| formula | space group | system | experiment | method | remark | cell volume per atom [Å^3/atom] |
|---|---|---|---|---|---|---|
| NbRh2Al6 | Fmmm | - | - | DFT (PBEsol) | - | 14.7 |
| Mn2Ga2Si | P-3m1 | treated as non-magnetic | - | DFT (PBEsol) | - | 13.6 |
| Cs2RbRhO6 | Fm-3m | biaxially strained by +2% in the (001) plane | - | DFT (r2SCAN) | - | 19.8 |
| C4H4O2 | P21 | - | volume 10.63 Å³/atom (190 K, diffraction) | HSE06+D3 | - | 10.2 |
| Ag6GeSO8 | I4_1/amd | biaxially strained by +1% in the (001) plane | unstrained Ag6GeSO8 (I41/amd): volume 14.42 Å³/atom (diffraction) | MS-PBEl | - | 14.4 |
| Sc3GaAl3N7 | R3m | -1% [1-100] uniaxial strain | - | DFT (r2SCAN) | - | 9.7 |
| Mn5Ga | Cmmm | biaxially strained by +0.5% in the (001) plane | - | MACE-MPA-0 (machine-learned potential) | doubtful: it relaxed to a cell whose proportions differ from the given one's by over 8% | 11.9 |
| CuSi2 | Fm-3m | - | - | OFR2 | - | 14.7 |
| TaNb2N3 | Immm | at 1.5 GPa | - | SevenNet-l3i5 (machine-learned potential) | - | 10.9 |
| Au2InO4 | I4_1/a | - | - | MACE-MPA-0 (machine-learned potential) | - | 12.9 |
| NaAlSnPbO6 | R3 | - | - | DFT (PBEsol) | - | 11.9 |
| Ti2Cr | I4/mmm | - | - | DFT-LDA | - | 14.0 |